Computed values

- NiMnP (space group P$\bar{6}$2m): PBE magnetic moment 0.79 μ_B/atom
- RuMo (space group Pm$\bar{3}$m): PBE (remark: doubtful) magnetic moment 0.41 μ_B/atom
- Sn$_3$FeSc$_2$Mg (space group Pnma): PBE magnetic moment 0.00 μ_B/atom
- TiMnLa$_2$S$_6$ (space group Fm$\bar{3}$m): PBEsol magnetic moment 0.28 μ_B/atom
- TiBr3, sheet: r2SCAN+rVV10 magnetic moment 0.25 μ_B/atom
- ordered FeGe$_{0.5}$Si$_{0.5}$ (space group P$\bar{6}$m2): PBEsol magnetic moment 0.57 μ_B/atom [expt.: FeGe0.5Si0.5 (alloy, P213): saturation moment per atom 0.1 μB (polycrystal, spontaneous moment)]
- VSeTe (space group R3m): optB88-vdW magnetic moment 0.28 μ_B/atom
- NbCrN$_2$ (space group R$\bar{3}$m), external pressure of 15 GPa: r2SCAN (remark: doubtful: it relaxed to a cell whose proportions differ from the given one's by over 8%) magnetic moment 0.58 μ_B/atom
- MnCu2As (space group I41/amd): PBE magnetic moment 0.00 μ_B/atom
- Pd2Ni3 (space group I4/mmm): r2SCAN magnetic moment 0.58 μ_B/atom
- manganese sulfide (space group Fm$\bar{3}$m): LDA (remark: not the ground state) magnetic moment 2.07 μ_B/atom
- Ni$_3$Pd (space group Fm$\bar{3}$m): PBEsol (remark: doubtful) magnetic moment 0.54 μ_B/atom [expt.: Ni0.75Pd0.25 (alloy, Fm-3m): saturation moment per atom 0.59 μB]